{"compound": "alpha-silver difluoride", "system": "sheet, 1-layer-thick film", "method": "rev-vdW-DF2", "cleavage energy E_cl [J/m2]": 0.5}
{"compound": "ordered Mg0.25Zn0.75O", "space_group": "Amm2, no. 38", "method": "PBEsol+D3", "remark": "doubtful: it includes the strain energy of another functional's geometry", "formation energy per atom [eV/atom]": -1.8}
{"compound": "Ta2Mo2SSe7", "space_group": "P3m1", "method": "PBE+D3(BJ)", "formation energy per atom [eV/atom]": -0.8}
{"compound": "In5P2As2Sb", "space_group": "I-4m2, no. 119", "method": "GGA-PBE", "remark": "doubtful: it includes the strain energy of another functional's geometry", "formation energy per atom [eV/atom]": -0.2}
{"compound": "Ge2Si", "space_group": "P3m1, no. 156", "system": "neutral V_Ge center (site 7 of 8), supercell of 36 atoms", "method": "GGA-PBE", "mean radial shift ⟨Δr⟩ of the defect's first neighbours (negative if inward) [Å]": -0.256, "largest displacement of a host atom [Å]": 0.306}
{"compound": "Hf2CN", "space_group": "P2/m, no. 10", "system": "S_N center (site 1 of 2), sublattice concentration 1/6", "method": "GGA-PBEsol", "DOS near E_F (about ±0.4 eV) [states/eV per atom]": 0.251}
{"compound": "FeB-type titanium monosilicide(001) surface", "system": "7.4 Å thick film", "method": "GGA-PBE", "surface energy [J/m2]": 2.4}
{"compound": "LiInOTe", "space_group": "Pmm2", "system": "Sn substituting for In, 1 in 8", "method": "DFT-LDA", "DOS near E_F (about ±0.4 eV) [states/eV per atom]": 0.184}
{"compound": "SnGeN2", "space_group": "Ima2", "method": "GGA-PBEsol", "computed minimum direct energy gap [eV]": 1.458}
{"compound": "V6Ni16Si7 G-phase", "system": "Ge_Si center (site 2 of 2), sublattice concentration 1/7", "method": "optB86b-vdW", "remark": "doubtful: it includes the strain energy of another functional's geometry", "substitution energy E_sub [eV]": 1.1}
{"compound": "KNaTe(001) surface", "space_group": "Pnma, no. 62", "system": "4.7 Å thick film", "method": "GGA-PBEsol", "electron affinity [eV]": 1.3}
{"compound": "β-cuprous chloride(11-20) surface", "system": "9.3 Å thick film", "method": "rSCAN", "remark": "doubtful: it includes the strain energy of another functional's geometry", "surface energy [J/m2]": 0.1}
{"compound": "ZnCdC2O6", "space_group": "R-3", "method": "GGA-PBE", "cell parameter a [Å]": 4.858, "lattice parameter c [Å]": 15.96}
{"compound": "Cs2AlGaS4", "space_group": "C2, no. 5", "method": "GGA-PBEsol", "cell volume per atom [Å3/atom]": 30}
{"compound": "titanium(IV) sulfide", "space_group": "I41/amd, no. 141", "system": "Nb_Ti center, sublattice concentration 1/8", "method": "GGA-PBEsol", "cell parameter a [Å]": 6.803, "lattice parameter c [Å]": 9.560, "average distance from the dopant site to its 6 nearest neighbors [Å]": 2.441, "per-atom volume change ΔV/V_0 [%]": -0.486}
{"compound": "Zn3SSe2(11-20) surface", "space_group": "P3m1, no. 156", "system": "4.0 Å thick film", "method": "GGA-PBE", "ionization potential [eV]": 5.9}
{"compound": "Cd2ZnHgSe4", "space_group": "Pc, no. 7", "method": "GGA-PBE", "formation energy per atom [eV/atom]": -0.5}
{"compound": "SnPtS3Se", "space_group": "P3m1", "system": "As substituting for Se, under -0.8% of biaxial strain in the (0001) plane (on the ordered crystal's own axes), 1 in 4", "method": "GGA-PBE", "remark": "doubtful: the moment doesn't fit the electron count, so bands are partly filled on this k-mesh", "net magnetic moment of the simulation cell (spin only) [μB]": 0.778, "largest atomic spin magnetic moment [μB]": 0.313}
{"compound": "Ta3Ga2", "system": "(100) film, roughly 10 Å in thickness, outermost Ga sites occupied by Pb", "method": "GGA-PBEsol", "computed energy band gap [eV]": 0.0}
{"compound": "platinum monosulfide", "space_group": "P42/mmc, no. 131", "system": "neutral V_S center, biaxially strained by -0.75% in the (001) plane, cell of 32 atoms", "method": "GGA-PBEsol", "computed largest energy gap near the Fermi level [eV]": 0.559, "computed highest occupied to lowest unoccupied eigenvalue gap [eV]": 0.559, "measured": "undoped PtS (P42/mmc): band gap 0.64 eV (thermal gap)"}
{"compound": "Li2CrO4", "space_group": "Cmcm", "method": "PET-OMAD-S (machine-learned potential)", "cell volume per atom [Å3/atom]": 11, "measured": "Li2CrO4 (R-3): volume 12.68 Å³/atom (diffraction)"}
{"compound": "V4GaS8(001) surface", "space_group": "F-43m, no. 216", "system": "9.7 Å thick film", "method": "GGA-PBE", "⟨d_NN⟩ [Å]": 2.303, "film thickness (nucleus to nucleus) [Å]": 7.679, "shortest nearest-neighbor distance [Å]": 2.222}
{"compound": "cubic tantalum monocarbide", "system": "neutral V_Ta center, 32-atom host supercell, C-rich regime", "method": "GGA-PBE", "remark": "doubtful: it includes the strain energy of another functional's geometry", "formation enthalpy [eV]": 2.8}
{"compound": "auric oxide(010) surface", "space_group": "Fdd2, no. 43", "system": "13.0 Å thick film", "method": "PW91", "surface energy [J/m2]": 1.2}